First-principles data

LaIr2B2N (I4/mmm) was studied in r²SCAN (remark: without LO-TO splitting), where its highest-frequency Γ mode without LO–TO splitting equals 1072 cm^-1.
Within PBEsol, Li3YAs2 (P-3m1) is found to have an incompressibility of 58 GPa.
Within r²SCAN, ordered Ba0.5Sr0.5AgP (P-3m1, trigonal) (-2.4% biaxial strain in the (0001) plane) is found to have an a-axis lattice constant of 4.348 Å, a lattice parameter c of 8.773 Å, a crystal density of 5.811 g/cm3, an average nearest-neighbor distance ⟨d_NN⟩ of 2.782 Å, a d_min(Ba–first shell) of 3.396 Å and a distance from Ba to its farthest first-shell neighbor of 3.415 Å.
Within PBEsol, Li3Tl (Fm-3m, cubic) (at 3 GPa) is found to have an electronic density of states near the Fermi level (within about 0.2 eV) of 0.358 states/eV per atom and an average v_F of 8.985 10⁵ m/s.
NiGeF6 (R-3, rhombohedral) was studied in PBEsol, where its E_f equals -2.14 eV/atom.
Within SCAN+rVV10, TiNiCuAl (F-43m, cubic) (+1% biaxial strain in the (001) plane, other dimensions held) is found to have a calculated electronic band gap of 0.00 eV.
Within PBEsol, In6AsPS4 (C2/m, monoclinic) is found to have an electronic density of states near the Fermi level (within about 0.4 eV) of 0.272 states/eV per atom, a Hill shear modulus of 32.36 GPa, a Young's modulus E in the Hill approximation of 84.36 GPa, an isotropic Poisson ratio (VRH) of 0.304, a polycrystalline longitudinal elastic wave velocity v_l of 4.390 km/s and a transverse sound velocity v_t of the polycrystalline aggregate of 2.331 km/s.
anticotunnite Li2O (+1.6% uniaxial strain along [100], other dimensions held) was studied in LDA, where its calculated electronic band gap equals 5.77 eV. As measured, unstrained Li2O (Fm-3m) has a band gap of 8.0 eV.
PSeCl (P21/m) was studied in rVV10 (remark: without LO-TO splitting), where its highest-frequency Γ mode without LO–TO splitting equals 357 cm^-1.
Within r²SCAN, Sr3Mg2As4 (C2/m, monoclinic) is found to have a maximum phonon frequency at Γ (simulation cell) of 286.8 cm^-1.
Within r²SCAN+D3(BJ), Hf2PtS5Se (P3m1, trigonal) (remark: without LO-TO splitting) is found to have a highest-frequency Γ mode without LO–TO splitting of 337 cm^-1.
Within PBEsol, InGaZnO4 (R3m, rhombohedral) (+2% uniaxial strain along [0001]) is found to have a mean atomic volume of 11.8 Å3/atom.
ZrNH (F-43m, cubic) was studied in rev-vdW-DF2, where its lowest optical phonon frequency at Γ (imaginary shown as negative) equals 338.0 cm^-1.
W2GaC (P63/mmc, hexagonal) (at 6 GPa) was studied in r²SCAN (remark: doubtful), where its lattice parameter c equals 13.08 Å.
BaLa2Pt (R3m, rhombohedral) (on the lattice of BaLa2Co) was studied in PBEsol, where its electronic density of states near the Fermi level (within about 0.2 eV) equals 1.287 states/eV per atom and its average v_F equals 2.116 10⁵ m/s.
ordered Si0.5Ge0.125Sn0.375 (P2, monoclinic) (+1.2% uniaxial strain along [001]) was studied in PET-MAD-S 1.6 (machine-learned potential) (remark: without LO-TO splitting), where its highest-frequency Γ mode without LO–TO splitting equals 420 cm^-1.
BaAg2SiS3Se (P1, triclinic) was studied in optPBE-vdW, where its mean atomic volume equals 24.6 Å3/atom.
Ba3SeTe2 (Immm) was studied in LDA (remark: doubtful), where its electron effective mass m* equals 0.37 m₀.
B1 ZnO (-1.5% uniaxial strain along [111]) was studied in r²SCAN, where its static dielectric constant ε_0 equals 23.5. Experiment gives unstrained ZnO (P63mc) a static permittivity of 8.75.
A15 Mo3Sn was studied in HSE12, where its mean atomic volume equals 16.2 Å3/atom.
MoNiCu (P-6m2, hexagonal) was studied in EAM (force field), where its elastic stiffness c44 equals 23.63 GPa, its isotropic Poisson ratio (VRH) equals 0.340, its polycrystalline longitudinal elastic wave velocity v_l equals 4.562 km/s, its transverse sound velocity v_t of the polycrystalline aggregate equals 2.244 km/s and its θ_D from the mean sound velocity equals 314.8 K.
V4C3O (Cmmm) was studied in r²SCAN, where its mean atomic volume equals 9.0 Å3/atom.
InGaAlSb2As (Cc, monoclinic) was studied in MACE-MPA-0 (machine-learned potential), where its incompressibility equals 49 GPa.
Ti3Pt4 (I4/mmm, tetragonal) (-0.8% uniaxial strain along [100]) was studied in r²SCAN, where its lowest optical phonon frequency at Γ (imaginary shown as negative) equals 63.08 cm^-1.
Ga7Sb5As2 (R3m, rhombohedral) (at 4 GPa) was studied in r²SCAN (remark: without LO-TO splitting), where its highest-frequency Γ mode without LO–TO splitting equals 273 cm^-1.
Within SevenNet-l3i5 (machine-learned potential), ZrTiClF5 (I4mm) (remark: not the ground state) is found to have an E_f of -3.09 eV/atom.
Within AM05+U, O3-NaCoO2 (-2% biaxial strain in the (0001) plane) is found to have a mean atomic volume of 9.0 Å3/atom.
Within HSEsol, PtTe5 (P2/m) is found to have an incompressibility of 44 GPa.
Within BEEF-vdW, WCu2 (I4/mmm, tetragonal) is found to have a lowest optical phonon frequency at Γ (imaginary shown as negative) of 133.6 cm^-1.
Within PBEsol, ordered Cd0.4Zn0.6O (Cm, monoclinic) (+1.2% uniaxial strain along [100]) (remark: doubtful: the gap is so narrow that the bands may be crossed or inverted) is found to have a calculated minimum direct band gap of 0.069 eV. As measured, Cd0.4Zn0.6O (alloy, wurtzite, P63mc) has an optical gap of 2.95 eV (direct, electrodeposited polycrystalline film, optical transmission).
HfIrGe (P-6m2, hexagonal) was studied in PBEsol, where its incompressibility equals 204 GPa.
Within r²SCAN, Hg2Be3S2Te3 (Imm2) is found to have an E_f of -0.42 eV/atom.